Simulation summary

4H-zinc sulfide
functional: GGA-PBEsol
lowest optical phonon at the zone centre (negative if imaginary): 56.91 cm⁻¹
mean lattice thermal conductivity at 300 K: 33.81 W/(m K)
lattice thermal conductivity across the c axis at 300 K: 34.29 W/(m K)
lattice thermal conductivity along the c axis at 300 K: 32.85 W/(m K)
mean lattice thermal conductivity at 300 K with a single isotope of each element: 38.24 W/(m K)
lab value: ZnS (cubic, F-43m): thermal conductivity = 27 W/(m K) (single crystal, undoped); ZnS (phase not stated): thermal conductivity = 0.27 W/(cm K) (300 K, pulse method); ZnS (wurtzite, P63mc): thermal conductivity = 27 W/(m K) (in the basal plane)

K2PbSnBi2 (P3m1)
functional: PET-MAD-S 1.6 (machine-learned potential)
formation energy: -0.37 eV per atom

LaCu2Au (P4/mmm)
functional: PET-OMAD-S (machine-learned potential)
remark: doubtful: it relaxed to a cell whose proportions differ from the given one's by over 8%
volume: 19.1 Å³ per atom

A15 V3Pd (Pm-3n)
functional: PET-OMAD-S (machine-learned potential)
remark: without LO-TO splitting
highest zone-center phonon frequency: 278 cm⁻¹

Na2TlBiBr6 (R3)
functional: PET-OMat-S (machine-learned potential)
elastic constant C44: 6.05 GPa
highest zone-centre vibration of the computed cell: 152.4 cm⁻¹
Poisson's ratio (Hill average): 0.341
longitudinal speed of sound in a polycrystal: 2.220 km/s
transverse speed of sound in a polycrystal: 1.090 km/s
elastic Debye temperature: 110.7 K

Sr2RhGaN (P4/mmm)
functional: GGA-PBEsol
elastic constant C33: 283.5 GPa
elastic constant C44: 33.88 GPa
Drude plasma energy (mean over directions): 5.126 eV
Drude plasma energy (in the basal plane): 4.396 eV
Drude plasma energy (along c): 6.338 eV
resistivity times mean free path, ρλ (mean over directions): 11.73 10⁻¹⁶ Ω m²

Ta2Nb5 (I4/mmm)
functional: PET-OMAD-S (machine-learned potential)
volume: 17.6 Å³ per atom

rubidium calcium hydride (Pm-3m)
functional: DFT-LDA
remark: without LO-TO splitting
highest zone-center phonon frequency: 1213 cm⁻¹

zinc blende boron phosphide (F-43m), under uniaxial strain of -1% in the [110] direction
functional: WC
volume: 11.5 Å³ per atom
lab value: unstrained BP (F-43m): volume = 11.77 Å³/atom (diffraction)

strontium tungstate (Cmc2_1)
functional: GGA-PBEsol
remark: without LO-TO splitting
highest zone-center phonon frequency: 864 cm⁻¹
lab value: SrWO4 (I41/a): highest zone-centre phonon = 921 cm⁻¹ (room-temperature Raman scattering)

Cs2LiGaCl6 (Fm-3m), under 1 GPa
functional: GGA-PBEsol
static dielectric constant: 13.6

Ca2AlCoO5 (P1)
functional: r²SCAN
remark: not the ground state
largest spin moment on one atom: 2.808 μB
energy of mixing from Ca2Al2O5 and Ca2Co2O5 in the Ima2 structure: 13.21 meV/atom

MgY2N (P6_3/mmc)
functional: GGA-PBEsol
elastic constant C33: 115.0 GPa
elastic constant C44: 1.52 GPa
Poisson's ratio (Hill average): 0.397

Sc6Se5S (P-62m)
functional: r2SCAN+rVV10
remark: doubtful: it includes the strain energy of another functional's geometry
formation energy: -1.89 eV per atom

Hf2InN (R3m)
functional: DFT-LDA
formation energy: -1.29 eV per atom

mercury(II) metavanadate (C2/m)
functional: GGA-PBEsol
remark: without LO-TO splitting
highest zone-center phonon frequency: 964 cm⁻¹

Cd3Hg2Se5 (I-4m2)
functional: HSE
calculated smallest direct gap: 0.711 eV

YPSe4 (P-1), under 1.5 GPa
functional: r2SCAN+D3(BJ)
remark: without LO-TO splitting
highest zone-center phonon frequency: 478 cm⁻¹

Sc2P (P4/nmm)
functional: r²SCAN
resistivity from phonons at 300 K (in the basal plane): 29.96 μΩ cm
resistivity from phonons at 300 K (along c): 209.7 μΩ cm
electron-phonon coupling constant λ: 0.336
electrons' mean free path at 300 K: 4.000 nm

CaMg2Cd2 (I4/mmm), in the unit cell of CaMg2Zn2
functional: r²SCAN
lowest optical phonon at the zone centre (negative if imaginary): 78.42 cm⁻¹

SrPbHgO2ICl (Cm)
functional: GGA-PBEsol
elastic Debye temperature: 166.9 K

ScPdIn (Cmcm)
functional: r²SCAN
density of states within about 0.2 eV of the Fermi level: 0.468 states/eV per atom
Drude plasma energy (mean over directions): 4.923 eV
resistivity times mean free path, ρλ (mean over directions): 13.53 10⁻¹⁶ Ω m²

MgPb4S4Se (C2/m)
functional: DFT-LDA
mean electron effective mass: 0.20 electron masses

Ca4SnPbTe6 (C2/m)
functional: PET-OMAD-S (machine-learned potential)
formation energy: -1.19 eV per atom

CoBi2O6 (P-31m), +2.4% uniaxial strain along [0001]
functional: r2SCAN+rVV10
density of states within about 0.2 eV of the Fermi level: 0.278 states/eV per atom
spin polarisation near the Fermi level: -94.17 %
largest spin moment on one atom: 2.708 μB
energy relative to the unstrained cell: 2.276 meV/atom
uniaxial stress, positive in tension: 2.509 GPa

Cs2Pd2PtSe4 (Fmmm), +1.5% biaxial strain in the (010) plane, other dimensions held
functional: GGA-PBEsol
remark: without LO-TO splitting
highest zone-center phonon frequency: 244 cm⁻¹

CaAgSI (R-3m)
functional: SCAN
remark: doubtful: it includes the strain energy of another functional's geometry
formation energy: -1.38 eV per atom

alpha-magnesium sesquicarbide, (001) in-plane biaxial strain of -3.6%
functional: DFT-LDA
lowest optical phonon at the zone centre (negative if imaginary): 100.8 cm⁻¹
mean electronic relative permittivity: 5.694
long-wavelength refractive index (mean over directions): 2.386

SrPtO3 (Imma), (100) in-plane biaxial strain of +1%
functional: MACE-MPA-0 (machine-learned potential)
lowest optical phonon at the zone centre (negative if imaginary): 54.49 cm⁻¹

MgLaCu2 (Fm-3m)
functional: PBEsol+SOC
density of states within about 0.2 eV of the Fermi level: 0.808 states/eV per atom

Ba2Sc2P2N (I4/mmm)
functional: vdW-DF3-opt2
density of states within about 0.2 eV of the Fermi level: 0.483 states/eV per atom

Sc4SnC2Sb (P-6m2)
functional: PET-OMAD-S (machine-learned potential)
bulk modulus: 91 GPa